Task: estimate the PBE+D3(BJ) result for ReS2Se2Ta (P3m1).
Answer: magnetic moment 0.06 Bohr magnetons per atom

Task: estimate the LDA result for FeSe (Cmme) (+3% uniaxial strain along [010], other dimensions held).
Answer: near-Fermi-level density of states (DOS, window half-width ≈ 0.4 eV) 0.640 states/eV per atom and highest spin moment of any atom 2.024 μ_B

Q: What does LDA give for alpha-Sn (remark: doubtful)?
A: The near-Fermi-level density of states (DOS, window half-width ≈ 0.2 eV) is 0.051 states/eV per atom.

Task: estimate the PBE+U result for GdKO8W2 (C2/c).
Answer: magnetic moment 0.58 Bohr magnetons per atom

Q: What does rev-vdW-DF2 give for a two-dimensional (2D) nanosheet of MoSeTaTe3 (+2% in-plane uniaxial strain perpendicular to the shortest lattice vector, other dimensions fixed)?
A: The near-Fermi-level density of states (DOS, window half-width ≈ 0.2 eV) is 0.750 states/eV per atom, the strain energy Es is 3.422 meV/atom and the uniaxial stress (tension positive) is 1.507 N/m.

Q: What does PET-OMat-S (machine-learned potential) give for GeMgN2 (R3m) ((0001)-plane biaxial strain: +1.5%, cell clamped out of plane) (remark: without LO-TO splitting)?
A: The highest-frequency Γ mode without LO–TO splitting is 768 1/cm.

Q: What does MACE-MPA-0 (machine-learned potential) give for AsInPd5 (P4/mmm) (+2% equibiaxial strain in (001))?
A: The strain energy Es is 6.489 meV/atom and the mean biaxial stress (tension positive) is 3.009 GPa.

Q: What does PBE+D3 give for In3GaO6 (R3)?
A: The electron effective mass m* is 0.17 m0.

Task: estimate the PBEsol result for AuIn (P4/mmm) (started as P4/mmm).
Answer: θD^el 148.5 K

Q: What does PBEsol give for hexagonal NiSe (P63/mmc) (+1% biaxial strain in the (0001) plane)?
A: The out-of-plane strain normal to (0001) is -0.977 %.

Task: estimate the PBE result for monoclinic HfO2 (P21/c) (-0.5% equibiaxial strain in (010)) (remark: doubtful).
Answer: direction-averaged hole mass mh (harmonic mean) 2.659 m0

Task: estimate the PET-OMAD-S (machine-learned potential) result for zinc blende HgSe (F-43m) (+3% equibiaxial strain in (001)).
Answer: average volume per atom 29.1 A^3/atom
As measured, unstrained HgSe (F-43m) has a volume of 27.98 Å³/atom (diffraction).

Q: What does PBE give for AlGaSb2 (P-4m2)?
A: The bulk modulus is 47 GPa.

Task: estimate the r²SCAN result for AlIrRuTi (P4mm) (+3.6% equibiaxial strain in (110)).
Answer: lowest optical phonon frequency at Γ (imaginary shown as negative) 115.7 1/cm

Q: What does PBE+D3(BJ) give for Se3TeW2 (P3m1)?
A: The crystal density is 9.736 g/cm3, the average nearest-neighbor distance is 2.568 Å, the lattice parameter a is 3.329 Å, the unit cell dimension c is 13.01 Å and the mean distance d_avg of the 6 nearest atoms from the W site is 2.582 Å.

Q: What does WC give for CMoNNb (P3m1)?
A: The near-Fermi-level density of states (DOS, window half-width ≈ 0.2 eV) is 0.314 states/eV per atom.